Calculated properties

Compound, Space group, Theory, Result, measured
CoSO4·H2O, C2/c, PBE, net magnetic moment μ 0.00 μB per atom, -
ZnCsCl3, "Pnma, No. 62", r2SCAN+rVV10, enthalpy of formation -1.87 eV per atom, -
BiCsF6, "Fm-3m, No. 225", HSE06, calculated lowest direct bandgap 5.83 eV, -
α-KNO3, Pnma, PBE, ρ_calc 1.98 g/cm^3; energy above the convex hull of competing phases 5 meV per atom; atomization energy per atom 4.11 eV per atom, "density 2.11 g/cm³ (saltpeter, 283.8 K), cohesive energy 1804.1 kJ/mol (298 K)"
LaBN, "Cmcm, No. 63", r2SCAN, ρ_calc 6.33 g/cm^3; energy above the convex hull of competing phases 65 meV per atom; atomization energy per atom 6.19 eV per atom; N(EF) 0.27 per eV per atom, -
YbZnSi, P63/mmc, HSE06, enthalpy of formation -0.46 eV per atom, -
Eckstrom–Adcock carbide (Fe7C3), "P63mc, No. 186", r2SCAN, ρ_calc 7.77 g/cm^3; energy above the convex hull of competing phases 200 meV per atom; atomization energy per atom 5.35 eV per atom; N(EF) 0.46 per eV per atom, "density 7.61 g/cm³ (hexagonal, 300 K)"
ordered CoTe0.5Se1.5, "P21, No. 4", r2SCAN, ρ_calc 7.33 g/cm^3; energy above the convex hull of competing phases 31 meV per atom; atomization energy per atom 3.48 eV per atom; N(EF) 0.27 per eV per atom, -
zinc-blende CdTe, F-43m, r2SCAN, electronic contribution to the dielectric constant from r2SCAN 7.53, electronic permittivity 7.13
Cs2GaAlH4, Amm2, r2SCAN, enthalpy of formation -0.29 eV per atom, -
W2CaO7, "P312, No. 149", HSE06, net magnetic moment μ 0.00 μB per atom, -
BeNaP, "P-6m2, No. 187", r2SCAN+rVV10, ρ_calc 2.03 g/cm^3; energy above the convex hull of competing phases 24 meV per atom; atomization energy per atom 3.41 eV per atom, -
Ba4Al5Te11I, I-4, HSEsol, calculated lowest direct bandgap 2.68 eV; calculated fundamental gap including spin–orbit effects 2.27 eV; ρ_calc 5.01 g/cm^3; energy above the convex hull of competing phases 58 meV per atom, -
Pb3Rb4P4S15, "P1, No. 1", r2SCAN, enthalpy of formation -0.79 eV per atom, -
TiNiCuIn, F-43m, r2SCAN, B0 150 GPa, -
VNa2SiO5, "P4/nmm, No. 129", r2SCAN+U, enthalpy of formation -2.62 eV per atom, -
Ni2BeSi2, P-3m1, r2SCAN, enthalpy of formation -0.47 eV per atom, -
SrCs4S3, "Cmc21, No. 36", r2SCAN with spin-orbit coupling, "VBM spin splitting (r2SCAN) 17 meV; r²SCAN spin-splitting energy ΔE at the CBM 0.000 meV; αR (CBM, r2SCAN) 0.01 eV Å; r2SCAN VBM valley splitting 0.000 meV", -
V6O13, C2/m, r2SCAN, mean atomic volume 12.9 Å³ per atom, volume 11.49 Å³/atom (diffraction)
Bi2AsS2, "C2/m, No. 12", vdW-DF-cx, ρ_calc 7.39 g/cm^3; energy above the convex hull of competing phases 27 meV per atom, -
LiVSb2O7, P-1, r2SCAN+U, enthalpy of formation -1.96 eV per atom, -
Cs2LiScBr6, R-3m, r2SCAN, net magnetic moment μ 0.00 μB per atom, -
Fe5Co3, P4/mmm, r2SCAN, largest atomic magnetic moment 2.97 Bohr magnetons; μ_0M_s 2.45 T; absolute DOS spin polarization at EF 6 %; energy advantage of parallel spin alignment over the best alternative arrangement 213 meV per magnetic atom, -
Mn2CuTlTe3, "Amm2, No. 38", r2SCAN+rVV10, net magnetic moment μ 0.00 μB per atom, -